- Sr2GaTaO6 (Fm-3m): HSE06 theoretical widest gap near the Fermi level 5.630 eV, theoretical gap between filled and empty levels 5.630 eV
- monoclinic Ba2MgO3 (C2/c): HSE06 theoretical widest gap near the Fermi level 5.095 eV, theoretical gap between filled and empty levels 5.095 eV
- ReSSe (I-4m2), neutral H interstitial, 24-atom cell: HSE06 theoretical widest gap near the Fermi level 0.678 eV, theoretical gap between filled and empty levels 0.000 eV; vs measured: undoped ReSSe (alloy, P-1): optical gap 1.39 eV (exciton peak in optical absorption)
- orthorhombic manganese tungstate (Cmcm), V_W× center, 36-atom cell: HSE06 (remark: not the ground state; doubtful) theoretical widest gap near the Fermi level 1.638 eV, theoretical gap between filled and empty levels 1.638 eV, net spin moment of the cell 26 μB, largest spin moment on one atom 4.394 μB